Simulation summary

With GGA-PBEsol, we obtain for rhombohedral Sc₄Ba₃O₉ (R3̄m) an energy of formation of -3.33 eV/atom.

With GGA-PBEsol, we obtain for orthorhombic PdLa₂Si (Amm2) (remark: without LO-TO splitting) a top optical phonon of 252 cm-1.

Calculations on hexagonal SnNaN (P6₃mc) with HSE06+D3(BJ) yield a calculated smallest direct gap of 2.311 eV.

With PET-OMAD-S (machine-learned potential), we obtain for tetragonal RbCs₃S₂ (P4̄m2) a bulk modulus of 16 GPa.

Calculations on tetragonal W₂Ti₂N₃ (I4/mmm) with GGA-PBEsol yield a volume of 10.5 Å³/atom.

Calculations on tetragonal SnCuZr₂ (P4/mmm) with optPBE-vdW yield a volume of 20.0 Å³/atom.

Calculations on orthorhombic Al₂InAs₃ (Imm2) (under 1 GPa) with LDA yield a calculated band gap of 0.98 eV.

With HSE, we obtain for alpha-zinc diphosphide (P4₃2₁2) (under biaxial strain of +3% in the (001) plane) a calculated band gap of 2.02 eV. When unstrained ZnP2 (P43212) is measured, the band gap is 2.1 eV (single crystal, indirect gap).